Formula	Symmetry	System	measured	Functional	Remark	Result
anatase TiO2	I41/amd	+1% uniaxial strain along [110]	TiO2 (I41/amd): thermal conductivity 13.9 W/(m K) (film, 345 nm, in the basal plane, 295 K, beam-offset time-domain thermoreflectance), thermal conductivity 4.3 W/(m K) (film, 345 nm, along c, 295 K, time-domain thermoreflectance); TiO2 (anatase, I41/amd): thermal conductivity 5.7 W/(m K) (300 nm polycrystalline sputtered film, through-thickness, electrical conductivity below 3 S/m, pulsed light heating thermoreflectance)	r2SCAN	-	lowest zone-centre optic mode frequency (negative when imaginary) 145.7 cm^-1; direction-averaged lattice contribution to the thermal conductivity at 300 K 11.45 W/m-K; basal-plane (⊥ c) lattice thermal conductivity at T = 300 K 13.64 W/m-K; c-axis component of the lattice thermal conductivity tensor at 300 K 7.074 W/m-K; directionally averaged lattice thermal conductivity at 300 K without isotope scattering 11.49 W/m-K
SrS4	C2/c	-	-	OFR2	-	D(E) averaged from about 0.2 eV below to about 0.2 eV above EF 0.506 states/eV per atom
MgLaRhGe2	I-4m2	-	-	PBEsol	doubtful	Drude plasma frequency for light polarized along c 3.257 eV
RbKCl2F2	Cmcm	-	-	WC	-	electron effective mass m* 1.54 m₀
AuNiSb2	P-3m1	-	-	PBEsol	-	formation energy -0.18 eV per atom
CsRbTeF6	P3	biaxially strained by -1% in the (0001) plane	-	LDA	-	theoretical band gap 4.04 eV
MgMn4Sn	F-43m	-	-	PBEsol+DMFT	-	long-time d-shell moment in the paramagnet (maximum over sites) 1.274 μ_B; maximum instantaneous local moment of a d shell 2.354 μ_B; ratio of the quasiparticle effective mass to the band mass 2.874
ordered TaZrGe0.5Si0.5	P4mm	-	-	r2SCAN	-	D(E) averaged from about 0.2 eV below to about 0.2 eV above EF 0.617 states/eV per atom